Computed values

According to rev-vdW-DF2, a two-dimensional crystal of Ge2SSe (Pmc21) (1 layer) has an electron affinity of 3.5 eV.

At the PBE+D3 level, a neutral Se vacancy (site 6 of 6) in Bi4Se3Te3 (Pm) (40-atom cell) shows a calculated largest spacing between adjacent energy levels near the Fermi level of 0.280 eV and a calculated energy separation between the highest filled and lowest empty states of 0.280 eV.

At the BLYP level, a (100)-oriented surface of MgCdZnO3 (P21/m) (11.0 Å film) (remark: doubtful: it includes the strain energy of another functional's geometry) shows a surface energy of 1.6 J m-2.

At the HSE06@PBE level, a (110)-oriented surface of beta-YDS (16.3 Å film) shows an electron affinity of 1.8 eV.

At the DFT (PBEsol) level, a sheet of Ta2PdS6 (C2/m) (1 layer) shows a WF of 5.6 eV.

At the optB88-vdW level, a (0001)-oriented surface of α-zirconium (P63/mmc) (12.8 Å film) (remark: doubtful: it includes the strain energy of another functional's geometry) shows a surface energy of 1.8 J m-2. Measurements on Zr (α (hcp), P63/mmc) find a mean surface energy of 1.9 J/m².

According to PET-OMat-S+D3(BJ) (machine-learned potential), a sheet of Sb4S3Te3 (Cm) (2 layers) has a cleavage energy E_cl of 0.4 J m-2.

According to DFT (PBE), the (101) surface of CuAl2-type Ta2Ni (I4/mcm) (3.8 Å film) has a D(E) averaged from about 0.2 eV below to about 0.2 eV above E_F of 1.279 states/eV per atom.

At the DFT (PBE) level, a (010)-oriented surface of TiAl (titanium aluminide) (C2/m) (13.2 Å film) (remark: doubtful: it includes the strain energy of another functional's geometry) shows a surface energy of 1.8 J m-2.

According to LAK, In4AsP2Sb (P-42m) has a formation energy of -0.4 eV atom⁻¹.

At the r2SCAN meta-GGA level, Cs8BaPbBr12 (R-3) (remark: doubtful: it includes the strain energy of another functional's geometry) shows a formation energy referenced to the R-3c phases of Cs4PbBr6 and Cs4BaBr6 of 0.217 meV/atom.

At the DFT-LDA level, the (001) surface of pyrite-type RuS2 (Pa-3) (11.2 Å film) shows an ionization potential (IP) of 5.3 eV.

At the DFT-LDA level, a (100)-oriented surface of Co2ZrSi2 (I4/mmm) (5.6 Å film) shows a WF of 4.7 eV.

At the DFT (PBE) level, Ba4Se3S (Pm-3m) shows a CBM effective mass of 0.43 mₑ.

At the r2SCAN meta-GGA level, a (110)-oriented surface of HgTe (mercuric telluride) (F-43m) (4.6 Å film) shows an electron affinity of 3.7 eV. Experimentally, HgTe (F-43m) has an electron affinity of 5.5 eV.

According to DFT (PBE), a (010)-oriented surface of HfZrCN (P21/m) (4.9 Å film) has a D(E) averaged from about 0.2 eV below to about 0.2 eV above E_F of 0.409 states/eV per atom.

According to DFT-LDA, Ba4HfZrSi4O16 (P4) has a CBM effective mass of 0.50 mₑ.

At the DFT (PBEsol) level, a (100)-oriented surface of ZrVP (Pnma) (13.1 Å film) shows a D(E) averaged from about 0.2 eV below to about 0.2 eV above E_F of 0.644 states/eV per atom.

At the PBE+D3(BJ) level, a neutral vacant selenium site (2-fold site) in Sb2Se3 (antimony(III) selenide) (Pnma) (40-atom cell, Sb-rich) shows a formation energy E_f of 1.2 eV.

According to PW91, a two-dimensional crystal of HfSeS (Cm) (1 layer) has an ionization potential (IP) of 6.1 eV.

According to DFT (PBE), the (001) surface of Nb2CN (Pmmn) (6.3 Å film) has a WF of 3.1 eV.

At the B3LYP level, monoclinic ZrO2 (P21/c) shows a calculated largest spacing between adjacent energy levels near the Fermi level of 5.534 eV and a calculated energy separation between the highest filled and lowest empty states of 5.534 eV. When it is measured, the band gap is 5.5 eV.

According to SevenNet-l3i5+D3(BJ) (machine-learned potential), In2NCl (Pmn21) (remark: doubtful: it relaxed to a cell whose proportions differ from the given one's by over 8%; without LO-TO splitting) has a highest optical phonon frequency at Γ of 551 cm^-1.

According to SCAN, 2H-MoTe2 (P63/mmc) has a calculated VBM–CBM gap of 0.8 eV. In experiments on it, the band gap is 0.83 eV (2H hexagonal).

According to PBE+D3(BJ), a two-dimensional crystal of SnSSe (P21/m) (3 layers) has a mean nearest-neighbour distance of 2.631 Å, a vertical height h between the lowest and highest atoms of 15.16 Å and an average spacing between adjacent layers of 5.965 Å.

According to EAM (force field), the (10-10) surface of NiAu (R-3m) (6.5 Å film) has a surface energy of 1.3 J m-2.

At the PET-OMAD-S+D3(BJ) (machine-learned potential) level, a two-dimensional crystal of gamma-indium monoselenide (R3m) (2 layers) shows a cleavage energy E_cl of 0.5 J m-2.

At the DFT-LDA level, a (110)-oriented surface of B1 indium(III) nitride (6.6 Å film) (remark: doubtful: it includes the strain energy of another functional's geometry) shows a surface energy of 1.7 J m-2.

According to DFT-LDA, a (010)-oriented surface of FeNiB2 (Amm2) (7.0 Å film) has a mean nearest-neighbour distance of 1.910 Å, a geometric slab thickness excluding atomic radii of 5.571 Å and a minimum nearest-neighbour distance of 1.758 Å.

At the r2SCAN meta-GGA level, Ta2AsP (Imm2) shows a D(E) averaged from about 0.2 eV below to about 0.2 eV above E_F of 0.122 states/eV per atom.

At the DFT (PBEsol) level, a neutral vacant sulfur site in MnS (manganese monosulfide) (R-3m) (28-atom cell) shows a total spin magnetic moment of the cell of 0.000 μ_B and a highest spin moment of any atom of 3.942 μ_B.

At the r2SCAN meta-GGA level, a gallium atom occupying a cadmium lattice site in hexagonal cadmium(II) sulfide (1 in 18) shows a calculated largest spacing between adjacent energy levels near the Fermi level of 1.511 eV and a calculated energy separation between the highest filled and lowest empty states of 0.000 eV. When undoped CdS (wurtzite, P63mc) is measured, the band gap is 2.42 eV (at Γ).